Computed values

Q: What does r2SCAN+rVV10 with HSE06 band edges give for a rhombohedral TlSbTe2(10-11)/cubic GaAs(110) stack, fit 3?
A: The valence offset (film less substrate) is 0.442 eV and the conduction offset (film less substrate) is -0.753 eV.

Q: What does r2SCAN+rVV10 with HSE06 band edges give for a hexagonal CdSe(11-20)/cubic Li3Sb(100) stack?
A: The valence offset (film less substrate) is -1.55 eV and the conduction offset (film less substrate) is -1.12 eV.

Task: estimate the r2SCAN+rVV10 result for monoclinic ScNbO4(010)/monoclinic Ta2O5(110), fit 2.
Answer: work of separation 1.34 J/m², shortest distance across 1.99 Å and interface dipole 0.328 eV

Task: estimate the r2SCAN+rVV10 with HSE06 band edges result for cubic Ir(100)/perovskite YScO3(100), fit 2 (remark: this method failed a lab check: a barrier's change between two metals on one substrate).
Answer: electron barrier 3.00 eV and hole barrier 3.30 eV

Q: What does r2SCAN+rVV10 give for tetragonal NbTe4(100)/hexagonal TaB2(10-12), fit 4?
A: The work of separation is 1.92 J/m², the shortest distance across is 2.70 Å and the contact potential is 0.695 eV.

Task: estimate the r2SCAN+rVV10 with HSE06 band edges result for a monoclinic ZnV2O6(001)/cubic Si(110) stack, fit 2.
Answer: valence offset (film less substrate) -2.32 eV and conduction offset (film less substrate) 0.146 eV

Task: estimate the r2SCAN+rVV10 result for tetragonal ZrH2(101)/monoclinic HfS3(001) (remark: this method failed a lab check: work of separation).
Answer: work of separation 1.29 J/m²

Task: estimate the HSE06+SOC result for MgS0.3125Se0.6875/Cd0.5Mg0.5S on InP(001).
Answer: electron barrier from the first layer into the second -0.678 eV, hole barrier from the first layer into the second 0.0443 eV, computed first layer's gap 3.65 eV and computed second layer's gap 3.02 eV

Q: What does r2SCAN with HSE06 band edges give for Ti3Be on amorphous ZrO2 (remark: a learned potential made the glass; doubtful)?
A: The hole barrier is 4.14 eV.

Task: estimate the r2SCAN+rVV10 with HSE06 band edges result for a cubic BeS(110)/chalcopyrite CuAlTe2(110) stack.
Answer: valence offset (film less substrate) -1.89 eV and conduction offset (film less substrate) 0.0763 eV

Task: estimate the r2SCAN+rVV10 with HSE06 band edges result for a cubic NaCl(100)/hexagonal MoSe2(0001) stack.
Answer: valence offset (film less substrate) -2.22 eV and conduction offset (film less substrate) 3.06 eV

Q: What does r2SCAN+rVV10 with HSE06 band edges give for a cubic MgRh2O4(110)/rock-salt MgO(100) stack, fit 2?
A: The valence offset (film less substrate) is 1.30 eV and the conduction offset (film less substrate) is -2.27 eV.

Task: estimate the r2SCAN+rVV10 result for cubic Li2Se(110)/orthorhombic CaTiO3(100).
Answer: work of separation 0.765 J/m², shortest distance across 1.84 Å and interface dipole 0.217 eV

Task: estimate the DD-r2SCANH result for LiN3Si2 in Cmc2_1.
Answer: computed band gap 7.63 eV
In experiments on it, the band gap is 6.4 eV (powder).

Q: What does r2SCAN+rVV10 give for tetragonal Ga2Te5(121)/monoclinic Ga2O3(100)?
A: The work of separation is 0.419 J/m², the shortest distance across is 2.03 Å and the interface dipole is 0.325 eV.

Task: estimate the r2SCAN+rVV10 with HSE06 band edges result for an orthorhombic LaYO3(100)/tetragonal Ba2SnO4(001) stack.
Answer: valence offset (film less substrate) -0.173 eV and conduction offset (film less substrate) 1.76 eV

Q: What does r2SCAN+rVV10 with HSE06 band edges give for cubic ScS(100)/trigonal CaZn2As2(0001) (remark: this method failed a lab check: a barrier's change between two metals on one substrate)?
A: The electron barrier is 0.252 eV and the hole barrier is 0.961 eV.

Task: estimate the r2SCAN+rVV10 with HSE06 band edges result for fcc Ni(100)/cubic YN(100) (remark: this method failed a lab check: a barrier's change between two metals on one substrate).
Answer: electron barrier 0.0305 eV and hole barrier 1.03 eV

Q: What does r2SCAN give for amorphous Ge0.9Si0.1O1.22N0.52 on GaN (remark: a learned potential made the glass)?
A: The insulator density is 3.94 g/cm³ and the insulator's optical permittivity is 3.21.

Q: What does r2SCAN+rVV10 give for tetragonal MnO2(100)/cubic BaSnO3(100)?
A: The work of separation is 1.45 J/m², the shortest distance across is 1.92 Å and the interface dipole is 1.78 eV.

Q: What does r2SCAN+rVV10 give for rock-salt TbAs(100)/cubic TiN(100)?
A: The work of separation is 1.10 J/m², the shortest distance across is 2.64 Å and the contact potential is 1.27 eV.

Task: estimate the r2SCAN+rVV10 with HSE06 band edges result for the TaSe2/single-layer Sb2Te3 junction (remark: this method failed a lab check: a barrier's change between two contacts, against spectra).
Answer: electron barrier 0.552 eV and hole barrier 0.182 eV

Q: What does r2SCAN+rVV10 give for fcc Al(100)/hexagonal SrTa4O11(10-12) (remark: this method failed a lab check: work of separation)?
A: The work of separation is 1.17 J/m².

Task: estimate the HSE06+SOC result for Al0.8125In0.1875N/Ga0.9375Al0.0625N, (0001) orientation, at the in-plane lattice constant of GaN (remark: this method failed a lab check: barrier for holes).
Answer: hole barrier from the first layer into the second -0.0883 eV